Computed values

[RPBE] LaNiGe3 (space group I4mm), (100) surface: adsorption energy of H by RPBE = 0.11 eV, adsorption energy of CH3 by RPBE = 0.88 eV, adsorption energy of H less that of CH3 by RPBE = -0.77 eV
[HSE] Al34 H6 N36 (space group Cm, #8): calculated band gap = 5.10 eV
[r²SCAN] Ir6 Th2 Y5 (space group I4/mmm, #139) (remark: the magnetic order is undecided): magnetic moment = 0.00 μB/atom
[HSE] ordered Hf0.5Zr0.5O2 (space group P2_1/c, #14): calculated band gap = 5.49 eV
[r²SCAN] Au3 Pb4 Th3 (space group I-43d, #220): density = 13.23 g/cm³, energy above competing phases = -53 meV/atom, cohesive energy = 4.54 eV/atom, states at Fermi level = 0.79 per eV per atom
[r²SCAN] L12 Ti3Al (space group Pm-3m, #221): largest atomic moment = 0.45 μB, magnetisation = 0.00 T, size of the spin polarisation at Fermi level = 0.00 %, lead of parallel spins over the best other order = -4.9 meV per magnetic atom
[r²SCAN] cubic perovskite BaZrO3: density = 6.17 g/cm³, energy above competing phases = -52 meV/atom, cohesive energy = 6.83 eV/atom [experimental value: density 6.26 g/cm³ (cubic, theoretical (X-ray) density)]
[r²SCAN+rVV10] Hf2 I2 N1 (0001) surface (space group P-3c1, #165): work function = 3.18 eV
[RPBE] Ga3 In8 Mg1 N8 Ni26 Pd2 (0 0 1) surface (space group Pm, #6) (remark: on the MgNi2In3 side of (001), C next to Ni, O to Mg and Ni): barrier to splitting gaseous CO2 in RPBE = 0.75 eV, transition-state energy for splitting CO2 in RPBE = 0.75 eV
[the study of doping limits (r²SCAN, against HSE06's band edges)] Ga1 K1 S2 (space group I-42d, #122): n-type doping limit below the conduction-band bottom = 0.74 eV
[BEEF-vdW, on RPBE's structures] Hf3GeN (space group Cmcm), (130) surface: adsorption energy of H by BEEF-vdW = -1.25 eV
[HSE] La2 O2 Te1 (space group P-3m1, #164): volume = 22.4 Å³/atom [experimental value: La2 O2 Te1 (I4/mmm): volume 22.26 Å³/atom (diffraction)]